DFT results

Formula & Symmetry & Method & Volume [Å³ per atom] & expt. \\
\hline
Cs2TlCl5 & I4mm & DFT-PBEsol & 35.8 & Cs2TlCl5 (Pnma): volume 32.49 Å³/atom (diffraction) \\